Within SCAN, In2NaAgS4 [I-42m, No. 121] is found to have a calculated minimum direct band gap of 1.300 eV. PtTa4Ti5 [P4/mmm, No. 123] was studied in EAM (force field), where its atomic volume equals 17.6 Å3/atom. Within hybrid DFT (HSE06), Lu2YLa3O9 [P3m1, No. 156] (under uniaxial strain of +0.5% in the [0001] direction) is found to have a calculated minimum direct band gap of 5.556 eV, a strain-induced change in total energy of 0.096 meV/atom and a σ (uniaxial, tension positive) of 0.580 GPa. Within DFT (PBEsol), HgBe2SSe2 [Cmc21, No. 36] is found to have an orientationally averaged effective hole mass (harmonic average) of 0.412 m_e. PtMn3N [P-4m2, No. 115] was studied in MACE-MPA-0 (machine-learned potential) (remark: doubtful), where its formation energy from the elements equals -0.42 eV/atom. Zn3Au5 [P4/mmm, No. 123] ((001) in-plane biaxial strain of +1.5%) was studied in DFT (r2SCAN), where its a-axis length equals 3.286 Å, its c-axis length equals 12.06 Å, its theoretical density equals 15.05 g cm⁻³, its mean nearest-neighbour distance equals 2.710 Å, its smallest first-neighbour distance of gold equals 2.685 Å and its maximum first-shell Au–neighbour separation r_max equals 3.286 Å. Within DFT (PBEsol), MnTeS2 [R-3m, No. 166] ((0001) in-plane biaxial strain of -2%) is found to have a total magnetic moment per atom of 0.49 μB/atom. PdZrHfS6 [P1, No. 1] ((010) in-plane biaxial strain of +1%) was studied in HLE16, where its orientationally averaged effective hole mass (harmonic average) equals 0.905 m_e. RuNb2 [P-3m1, No. 164] was studied in MACE-MPA-0 (machine-learned potential), where its elastic stiffness coefficient c44 equals 84.63 GPa, its ν_VRH equals 0.356, its v_L (polycrystal) equals 5.853 km s⁻¹, its polycrystalline transverse sound velocity equals 2.771 km s⁻¹ and its θ_D^el equals 363.9 K. NiLa2P [Pnma, No. 62] was studied in DFT (PBEsol), where its θ_D^el equals 257.6 K. Within DFT (PBEsol), GdCaSeS [P4mm, No. 99] (remark: not the ground state) is found to have an atomic volume of 22.9 Å3/atom. Within DFT (r2SCAN), CeAg2N2 [P-3m1, No. 164] ((0001) in-plane biaxial strain of -2.4%) is found to have an atomic volume of 14.9 Å3/atom. Within PET-MAD-S 1.6+D3(BJ) (machine-learned potential), LiLuBaTe3 [P21/m, No. 11] is found to have a G_H of 22.05 GPa, a Young's modulus E in the Hill approximation of 54.83 GPa, a ν_VRH of 0.243, a v_L (polycrystal) of 3.284 km s⁻¹, a polycrystalline transverse sound velocity of 1.913 km s⁻¹ and a θ_D^el of 198.5 K. Within HSE06@PBE, SnZrSe2S2 [P-4, No. 81] ((110) in-plane biaxial strain of +0.8%) is found to have a calculated minimum direct band gap of 2.102 eV. C22H12S2 [P21, No. 4] was studied in SevenNet-0+D3(BJ) (machine-learned potential), where its atomic volume equals 9.9 Å3/atom. Measurements on it find a volume of 10.66 Å³/atom (293 K, diffraction). Within DFT (PBEsol), CrVC [P-31m, No. 162] (in the unit cell of VCrN) is found to have a near-Fermi-level density of states (DOS, window half-width ≈ 0.4 eV) of 0.695 states/eV per atom. GaInO3 [Cmc21, No. 36] was studied in HSE06+D3, where its calculated minimum direct band gap equals 3.533 eV. Experiment gives GaInO3 (β-Ga2O3 type, C2/m) a band gap of 3.3 eV (approximate). Within DFT (r2SCAN), Al6ScCa [P4/mmm, No. 123] ((001) in-plane biaxial strain of +1.5%) is found to have an a-axis length of 4.246 Å, a c-axis length of 8.295 Å, a theoretical density of 2.742 g cm⁻³, a mean nearest-neighbour distance of 2.940 Å, a smallest first-neighbour distance of scandium of 2.919 Å and a maximum first-shell Sc–neighbour separation r_max of 3.002 Å. FeZr4N2 [Cmcm, No. 63] (ferromagnetic) was studied in SOGGA (remark: doubtful: it includes the strain energy of another functional's geometry), where its formation energy from the elements equals -1.24 eV/atom. Zr3Se5Te [R3] (-3% biaxial strain in the (0001) plane) was studied in rev-vdW-DF2, where its calculated bandgap energy equals 0.00 eV. Within DFT (PBEsol), ordered In0.75Al0.25P0.5Sb0.5 [Amm2, No. 38] (under uniaxial strain of +1% in the [100] direction) is found to have an atomic volume of 28.5 Å3/atom. ZnSn3S4 [R-3m, No. 166] was studied in TM, where its calculated bandgap energy equals 0.00 eV. Within hybrid DFT (HSE06), RuKO3 [P21/m, No. 11] is found to have a largest atomic spin magnetic moment of 0.653 Bohr magnetons. Within SCAN, AgRuF6 [R-3, No. 148] (under uniaxial strain of +2.4% in the [0001] direction) (remark: doubtful: the run may have ended in a false, metastable or unconverged electronic or spin state) is found to have a largest atomic spin magnetic moment of 0.369 Bohr magnetons.